Computed values

crystal  symmetry  system  method  remark  result  measured
CoPt3  -  slab cut parallel to the (111) plane, ~11 Å thick, outermost Co replaced by Ti  HSE03  -  E_vac − E_F 5.3 eV  -
hexagonal Sc2Ni12P7  P-6  neutral phosphorus vacancy (3-fold site), cell size N_atoms = 42  PBEsol  -  average DOS within approximately ±0.4 eV of the Fermi level 0.558 states/eV per atom  -
monoclinic Ti2ZnGa3  P2/m  -  HSE12s  -  computed electronic band gap 0.0 eV  -
2H-CrS2  P63/mmc  neutral S interstitial, 24-atom cell, Cr-rich  LDA  -  formation energy 3.2 eV  -
KAg2VO4  I-42m  -  r2SCAN+D3(BJ)-ATM  -  electron effective mass 1.16 m₀  -
cubic MgZrPdAg  F-43m  neutral magnesium-on-zirconium antisite, cell size N_atoms = 32  PBEsol  -  average DOS within approximately ±0.4 eV of the Fermi level 0.628 states/eV per atom  -
Hg2SiS4  I-4  neutral S-on-Hg antisite (site 2 of 2), 35-atom cell, from the pure elements  PET-MAD-S 1.6 (machine-learned potential)  doubtful  formation energy 1.8 eV  -
Ru2Co4Cu  P3m1  -  PBEsol  -  average DOS within approximately ±0.4 eV of the Fermi level 1.038 states/eV per atom; spin polarization ratio near the Fermi energy -29.20 %; highest spin moment of any atom 1.681 μB  -
monoclinic BiIn3Sb2Te9  Cm  -  BEEF-vdW  doubtful: the gap is so narrow that the bands may be crossed or inverted  computed electronic band gap 0.1 eV  -
tetragonal NbAu2  I4/mmm  tungsten on the niobium site, substitution level 1/9  LDA  -  average DOS within approximately ±0.4 eV of the Fermi level 0.676 states/eV per atom  -
cubic VMnRuZn  F-43m  -  MACE-MPA-0 (machine-learned potential)  -  cell volume per atom 13 Å³/atom  -
triclinic Al2SnIBr5  P1  -  PET-OMAD-S+D3(BJ) (machine-learned potential)  -  Voigt–Reuss–Hill shear modulus 6.55 GPa; Hill-averaged Young's modulus 16.91 GPa; largest normal-mode wavenumber at the simulation cell's Brillouin-zone center 453.9 cm⁻¹; formation energy referenced to the R3 phases of Al2SnI6 and Al2SnBr6 -5.180 meV/atom; Poisson's ratio (Voigt–Reuss–Hill average) 0.291  -
high-temperature barium metasilicate  -  -  HSE06  -  cell volume per atom 16 Å³/atom  -
BiSeI  Pnma  (010) surface, 6.3 Å film  r2SCAN+D3(BJ)  -  EA 4.1 eV  BiSeI (Pnma): electron affinity = 4.1 eV (film, UPS ionisation energy minus the measured optical gap)
MnP-type platinum monosilicide  -  -  LDA  -  average DOS within approximately ±0.4 eV of the Fermi level 0.254 states/eV per atom  -
tetragonal Sr4Zn  I4/mmm  gallium on the zinc site, substitution level 1/5  HSE06  -  substitution energy E_sub -0.5 eV  -